{"formula": "Sc2GaN3", "sg": "Immm", "case": "5 GPa", "xc": "DFT-PBE", "distance from Ga to its farthest first-shell neighbor [Å]": 2.237, "volumetric strain [%]": -2.396}
{"formula": "Ru4Ge3Si", "sg": "R3", "xc": "PET-OMat-S+D3(BJ) (machine-learned potential)", "softest optical mode frequency at q = 0 (negative if unstable) [cm⁻¹]": 120.6}
{"formula": "Sr5Cl2Br8", "sg": "P4/n", "xc": "DFT-PBE", "remark": "doubtful: it includes the strain energy of another functional's geometry", "E_form [eV per atom]": -2.3}
{"formula": "Li2BiSbTe4", "sg": "Pmma", "xc": "SevenNet-l3i5 (machine-learned potential)", "E_form [eV per atom]": -0.4}
{"formula": "MnRuCo2Pt2Ni2", "sg": "P4/mmm", "xc": "DFT-PBE", "average DOS within approximately ±0.4 eV of the Fermi level [states/eV per atom]": 1.105, "DOS spin polarization near E_F [%]": -7.51, "maximum site-projected spin moment [μ_B]": 3.338}
{"formula": "TaWSe4", "sg": "P-6m2", "case": "on the lattice of TaWS4", "xc": "rVV10", "mean NN distance [Å]": 2.561, "average of the 3 shortest interatomic distances from the Se site [Å]": 2.561}
{"formula": "Tl3Al", "sg": "P-6m2", "xc": "PET-OMat-S (machine-learned potential)", "E_form [eV per atom]": 0.1}
{"formula": "Na2CdGe", "sg": "F-43m", "xc": "DFT (LDA)", "K_0 [GPa]": 39}
{"formula": "Mg2CdZn3Se6", "sg": "P3m1", "xc": "mBJ", "conduction-band effective mass [m₀]": 0.23}
{"formula": "Cd2STe", "sg": "Cm", "xc": "Stillinger-Weber (force field)", "volume [Å³/atom]": 29}
{"formula": "stishovite (SiO2)", "sg": "P42/mnm", "xc": "DFT-PBE", "c33 [GPa]": 691.3, "c44 [GPa]": 229.0, "ν_VRH": 0.201, "longitudinal acoustic velocity (polycrystalline average) [km/s]": 11.42, "v_t (polycrystal) [km/s]": 6.984, "Θ_D (elastic) [K]": 1146, "lab value": "C33 = 776 GPa (stishovite (rutile structure), 298 K), C44 = 252 GPa (stishovite (rutile structure), 298 K), Poisson's ratio = 0.217 (stishovite), longitudinal speed of sound = 11.7 km/s (stishovite, 298 K, isotropic average from elastic moduli), transverse speed of sound = 7.36 km/s (stishovite, 298 K, isotropic average from elastic moduli), Debye temperature = 1183 K (single crystal, from elastic constants, mean sound speed from measured single-crystal elastic constants)"}
{"formula": "Rb2PtS2", "sg": "Immm", "xc": "WC", "calculated E_gap [eV]": 1.1}
{"formula": "K4CdP2", "sg": "R-3m", "case": "+1.6% axial strain in the [11-20] direction", "xc": "DFT-r2SCAN", "remark": "doubtful", "average electronic part of the relative permittivity": 4.461, "direction-averaged n(0)": 2.112}
{"formula": "Zn2SbAsO7", "sg": "C2/m", "xc": "DFT-PBEsol", "E_form [eV per atom]": -1.4}
{"formula": "InGaAs2", "sg": "P3m1", "case": "on the lattice of InGaP2", "xc": "r2SCAN0", "calculated E_gap [eV]": 1.7, "lab value": "Ga0.5In0.5As (alloy): band gap = 0.8 eV (polycrystal, 100 K, direct, n = 5e16 to 2.5e18 cm-3, photoconductivity)"}
{"formula": "orthorhombic antimony(III) selenide", "sg": "Pnma", "xc": "r2SCAN+D3(BJ)", "volume [Å³/atom]": 28, "lab value": "volume = 27.09 Å³/atom (diffraction)"}
{"formula": "HfPtS2Te2", "sg": "Pm", "case": "(001) biaxial strain, ε = -2%", "xc": "rev-vdW-DF2", "lattice parameter along the a axis [Å]": 6.065, "cell parameter along the b axis [Å]": 3.685, "cell parameter along the c axis [Å]": 6.334, "crystal density [g/cm^3]": 8.128, "mean NN distance [Å]": 2.544, "minimum first-shell distance around S [Å]": 2.462}
{"formula": "MgMnO2", "sg": "C2/m", "xc": "DFT-r2SCAN", "remark": "doubtful", "orientationally averaged effective hole mass (harmonic average) [m₀]": 1.796}
{"formula": "In2GaAlO6", "sg": "Cm", "xc": "DFT (LDA)", "conduction-band effective mass [m₀]": 0.22}
{"formula": "InLiO", "sg": "P-42m", "xc": "MACE-MPA-0 (machine-learned potential)", "softest optical mode frequency at q = 0 (negative if unstable) [cm⁻¹]": -218.8}
{"formula": "TaNO", "sg": "C2/m", "case": "+2.25% uniaxial strain along [010]", "xc": "DFT-PBEsol", "volume [Å³/atom]": 14, "lab value": "unstrained TaNO (C2/m): volume = 13.51 Å³/atom (diffraction)"}
{"formula": "HfMoSe3Te", "sg": "P3m1", "case": "+3% biaxial strain in the (0001) plane", "xc": "rev-vdW-DF2", "average DOS within approximately ±0.2 eV of the Fermi level [states/eV per atom]": 0.335, "energy relative to the unstrained structure [meV per atom]": 15.58, "mean in-plane normal stress in the tension-positive convention [GPa]": 3.559}
{"formula": "Ba2HfPbO6", "sg": "P4/mmm", "xc": "HSE06@PBE", "calculated E_gap [eV]": 1.2}
{"formula": "zinc blende SnGe", "xc": "r2SCAN+SOC", "remark": "doubtful", "average DOS within approximately ±0.2 eV of the Fermi level [states/eV per atom]": 0.016}